Calculated properties

[rev-vdW-DF2] rhombohedral ZrMo₃Se₈ in R3̄m, #166: volume = 21.4 Å³/atom
[SCAN] orthorhombic Ru₃Pt₅ in Cmmm, #65 (remark: doubtful: it includes the strain energy of another functional's geometry): formation energy = 0.02 eV/atom
[TPSS] InVF6 in Fm-3m (remark: doubtful: the average over energy may be far from the value at the Fermi level itself, and can even change the other way): density of states within about 0.2 eV of the Fermi level = 1.010 states/eV per atom
[DFT (r2SCAN)] LiTaPtZn in F-43m: hole mass (harmonic mean over directions) = 0.333 m_e, shear modulus (Hill average) = 79.86 GPa, Young's modulus (Hill average) = 207.6 GPa, elastic constant C11 = 222.9 GPa, elastic constant C12 = 148.0 GPa
[DFT (r2SCAN)] hexagonal Hf₃Pd₂Sn₃ in P6̄2m, #189: formation energy = -0.52 eV/atom
[DFT (PBEsol)] Ga7N2P5 in I-4m2, +1.5% uniaxial strain along [001]: energy relative to the unstrained cell = 1.227 meV/atom, uniaxial stress, positive in tension = 1.569 GPa
[PBEsol+SOC] orthorhombic MnRhNiGa in Pmmm, #47: density of states within about 0.2 eV of the Fermi level = 0.410 states/eV per atom, largest spin moment on one atom = 3.489 μB, largest orbital moment on one atom, in size = 0.022 μB
[HISS] Pd3S in Cmcm, -3% uniaxial strain along [100]: theoretical band gap = 0.00 eV
[DFT (PBEsol)] tetragonal Li₃NbO₄ (lithium orthoniobate) in I4̄2m, #121: formation energy = -2.47 eV/atom
[MACE-MPA-0+D3(BJ) (machine-learned potential)] monoclinic BaPbHgO₂Br₂ in Cm, #8: formation energy = -1.68 eV/atom
[RPA@r2SCAN] tetragonal KAgH₃ in I4/mmm, #139: formation energy = 0.07 eV/atom
[DFT-LDA] tetragonal TaHg₅ in P4/mmm, #123 (remark: doubtful: it includes the strain energy of another functional's geometry): formation energy = 0.16 eV/atom
[hybrid DFT (HSE06)] In3CdBi in P21/m: formation energy = 0.03 eV/atom
[DFT (PBEsol)] orthorhombic Mn₃B in Pnma, #62: volume = 9.2 Å³/atom
[DFT (r2SCAN)] InGa2 in I4/mmm, on the lattice of InSn2: elastic constant C44 = -8.35 GPa
[PET-OMat-S (machine-learned potential)] tetragonal BeAg₂GeS₄ in I4̄, #82: shear modulus (Hill average) = 23.30 GPa, Young's modulus (Hill average) = 62.41 GPa, elastic constant C11 = 92.11 GPa, elastic constant C12 = 56.75 GPa, elastic constant C13 = 52.96 GPa, elastic constant C33 = 76.59 GPa
[DFT (r2SCAN)] hexagonal YTi₃N₄ in P6₃/mmc, #194: formation energy = -1.85 eV/atom
[PET-OMat-S (machine-learned potential)] Ni4In in Imma (remark: without LO-TO splitting): highest zone-center phonon = 295 cm-1
[WC] trigonal Hf₃Ta₂WN₆ in P3m1, #156, +1.5% uniaxial strain along [11-20]: theoretical band gap = 0.00 eV
[DFT (PBEsol)] Y2Cu2O5 in P42/m: theoretical band gap = 0.00 eV
[rev-vdW-DF2] trigonal InSe₂ in P3̄m1, #164: density of states within about 0.2 eV of the Fermi level = 0.653 states/eV per atom, mean Fermi velocity = 5.892 10⁵ m/s
[HSE12s] tetragonal MgHfPtZn in P4₂/mmc, #131: density of states within about 0.4 eV of the Fermi level = 0.356 states/eV per atom
[DFT (PBEsol)] tetragonal PtFe₆Ni₇ in P4/mmm, #123, at 6 GPa (remark: doubtful: the average over energy may be far from the value at the Fermi level itself, and can even change the other way): density of states within about 0.4 eV of the Fermi level = 0.936 states/eV per atom
[DFT (PBEsol)] tetragonal In₅Sn₃ in P4/mmm, #123: lowest optical phonon at the zone centre (negative if imaginary) = 26.66 cm⁻¹
[rSCAN] Hg3SnSeTe3 in R3m: density of states within about 0.2 eV of the Fermi level = 0.362 states/eV per atom
[DFT (r2SCAN)] tetragonal Ce₂PtRh₅B₂ in I4/mmm, #139: magnetic moment = 0.10 μB/atom
[SevenNet-l3i5+D3(BJ) (machine-learned potential)] monoclinic SeO₂ (selenium dioxide) in P2₁, #4 (remark: doubtful: it relaxed to a cell whose proportions differ from the given one's by over 8%): volume = 15.3 Å³/atom [expt.: SeO2 (P42/mbc): volume = 14.75 Å³/atom (286 K, diffraction)]
[GW (G0W0@r2SCAN)] zinc aluminate spinel: theoretical smallest direct gap = 6.894 eV
[r2SCAN+rVV10] trigonal Li₁₄Mn₂O₉ in P3̄, #147: volume = 9.2 Å³/atom
[PET-OMat-S (machine-learned potential)] hexagonal Ti₆RuTeSe in P6̄, #174: bulk modulus = 125 GPa
[DFT (r2SCAN)] trigonal PbCdS₂ in P3m1, #156: electron effective mass = 0.42 m_e
[DFT-LDA] cubic Se (selenium) in Pm3̄m, #221, at 1.5 GPa: theoretical band gap = 0.00 eV [expt.: Se (hexagonal, P3121) at ambient pressure: band gap = 1.77 eV]